First-principles data

With GW (G0W0 from PBE), we obtain for orthorhombic SbTaO4 [Cmmm] a calculated min. direct gap of 1.526 eV. When SbTaO4 (Pna21) is measured, the band gap is 3.7 eV (powder, diffuse reflectance). With PBEsol+D3(BJ), we obtain for trigonal BAlP2 [P3m1] a calculated min. direct gap of 1.290 eV. With GW (G0W0 from PBE), we obtain for high quartz (SiO2) (biaxial ε∥ = +1.5%, (0001) plane) a calculated min. direct gap of 8.908 eV. In the lab, unstrained SiO2 (P42/mnm) shows an optical gap of 8.75 eV (single crystal, 290 K, optical absorption threshold). With vdW-DF-cx, we obtain for monoclinic LiNbO3 [C2/m] a calculated min. direct gap of 3.661 eV. Experiment gives LiNbO3 (R3c) a smallest direct gap of 3.9 eV (single crystal, 298 K, direct transition). Calculations on tetragonal AlTaO4 [P-421m] with HSE yield a calculated min. direct gap of 5.214 eV. With PBE0@PBE, we obtain for a nanosheet of InGaSSe (biaxial in-plane strain ε = +1%) a calculated min. direct gap of 3.087 eV. With r²SCAN, we obtain for ZrSe2 [P42/nmc] a calculated min. direct gap of 0.846 eV. Experimentally, ZrSe2 (P-3m1) has a smallest direct gap of 1.61 eV. Calculations on a nanosheet of Ga3TeS2 (uniaxially strained in-plane by +3%, normal to a shortest lattice vector, remaining dimensions unchanged) with GGA-PBE yield a calculated min. direct gap of 1.446 eV. With GW (G0W0 from PBEsol), we obtain for cubic Al3InP4 [P-43m] (+1% (001) biaxial strain, out-of-plane dimension fixed) a calculated min. direct gap of 2.218 eV. With r2SCAN+D3(BJ), we obtain for In4Te2SeS [P3m1] a calculated min. direct gap of 0.459 eV. With HSE06@PBE, we obtain for SiP2O7 [P63/m] (+2% biaxial strain in the (0001) plane) a calculated min. direct gap of 7.950 eV. With r²SCAN, we obtain for orthorhombic Y2PF3 [Cmmm] (under an applied pressure of 2 GPa) a calculated min. direct gap of 1.208 eV. Calculations on monoclinic SnSSe [Cm] (biaxial ε∥ = -0.8%, (001) plane) with HSE06@PBE yield a calculated min. direct gap of 1.539 eV. With HSE06@PBE, we obtain for TlSe-type TlInS2 (under +4.5% shear between [001] and [100]) a calculated min. direct gap of 1.435 eV. Experiment gives unstrained TlInS2 (monoclinic layered, C2/c) a smallest direct gap of 2.28 eV (300 K, optical measurements). Calculations on Sn3S4Se2 [P-3m1] (+1.5% biaxial strain in the (0001) plane, other dimensions held) with B3LYP yield a calculated min. direct gap of 2.164 eV. Calculations on CuAu-ordered Ga2PAs [P-4m2] with GW (G0W0 from PBE) yield a calculated min. direct gap of 1.728 eV. When GaP0.5As0.5 (alloy, F-43m) is measured, the smallest direct gap is 2.04 eV (polycrystal, 1e+17 carriers per cm³, 300 K, electroreflectance). Calculations on rhombohedral In3GaO6 [R3] (biaxial ε∥ = +1.6%, (10-10) plane) with GGA-PBEsol yield a calculated min. direct gap of 1.240 eV. With GGA-PBE, we obtain for monoclinic YAlO3 [C2/m] a calculated min. direct gap of 4.162 eV. Calculations on orthorhombic SiGe7 [Amm2] with HSE yield a calculated min. direct gap of 0.533 eV. Calculations on HfZrSnSe6 [P3m1] with PBE+D3(BJ) yield a calculated min. direct gap of 0.889 eV. With GLLB-SC, we obtain for BiScO3 [P4mm] (at 4 GPa) a calculated min. direct gap of 4.231 eV. Calculations on portlandite (CaH2O2) (+4.5% (0001) biaxial strain, out-of-plane dimension fixed) with GW (G0W0 from PBE) yield a calculated min. direct gap of 6.416 eV. Calculations on InGaAs2 [P3m1] (on the lattice of InGaP2) with GGA-PBEsol yield a calculated min. direct gap of 0.187 eV. In experiments on Ga0.5In0.5As (alloy, F-43m), the band gap is 0.72 eV (polycrystal, 300 K, direct, n = 5e16 to 2.5e18 cm-3, photoconductivity). Calculations on trigonal GaInBN3 [P3m1] with GGA-PBEsol yield a calculated min. direct gap of 0.744 eV.